Simulation summary

Rb<sub>2</sub>BaOs<sub>2</sub>O<sub>7</sub> (I4/mmm)
functional: r2SCAN
theoretical electronic band gap: 0.72 eV

RbCuCl3 (P21/c)
functional: r2SCAN+rVV10
maximum local moment m<sub>max</sub>: 0.58 μB
μ<sub>0M</sub>: 0.00 T
magnetic energy difference ΔE = E<sub>other</sub> − E<sub>FM</sub> (lowest-energy other order): -2 meV per magnetic atom

Re<sub>6</sub>BeB<sub>2</sub> (Fddd)
functional: r2SCAN
incompressibility: 379 GPa

LiBiTe2 (R-3m)
functional: HSE06 with spin-orbit coupling
theoretical electronic band gap: 0.46 eV

Th<sub>2</sub>RhAuBi<sub>2</sub> (P-4m2)
functional: r2SCAN+D4
density: 11.83 g/cm³
decomposition energy ΔE<sub>d</sub> (compound minus competing phases): 120 meV per atom
DOS at E<sub>F</sub>: 0.31 per eV per atom

Bi<sub>2</sub>TcO<sub>5</sub> (C2/m)
functional: r2SCAN
density: 8.39 g/cm³
decomposition energy ΔE<sub>d</sub> (compound minus competing phases): 21 meV per atom
E<sub>coh</sub>: 4.55 eV per atom

L21 Ru<sub>2</sub>FeSn
functional: PBE
maximum local moment m<sub>max</sub>: 3.15 μB
μ<sub>0M</sub>: 0.80 T
absolute DOS spin polarization at E<sub>F</sub>: 69 %
magnetic energy difference ΔE = E<sub>other</sub> − E<sub>FM</sub> (lowest-energy other order): 80 meV per magnetic atom
experiment: ordered moment 3.16 μB (for Fe, at 15 K, by neutron diffraction, on a powder), saturation moment per atom 0.825 μB (Heusler, 77 K, in a field of 7 kOe)

Pb<sub>2</sub>ZnF<sub>6</sub> (Aea2)
functional: HSE06
magnetic moment per atom: 0.00 μB/atom

CaLaV<sub>2</sub>O<sub>6</sub> (Imm2)
functional: r2SCAN
cell volume per atom: 11.3 Å³ per atom

NaCoAsO<sub>4</sub> (R-3)
functional: r2SCAN
cell volume per atom: 13.6 Å³ per atom

SrLa<sub>2</sub>I<sub>6</sub> (Fmmm)
functional: r2SCAN+rVV10
remark: the magnetic order is undecided
maximum local moment m<sub>max</sub>: 0.32 μB
μ<sub>0M</sub>: 0.00 T
absolute DOS spin polarization at E<sub>F</sub>: 0.0 %
magnetic energy difference ΔE = E<sub>other</sub> − E<sub>FM</sub> (lowest-energy other order): -2 meV per magnetic atom

Hf<sub>2</sub>V<sub>3</sub>Ga (P6<sub>3</sub>/mmc)
functional: r2SCAN
cell volume per atom: 16.7 Å³ per atom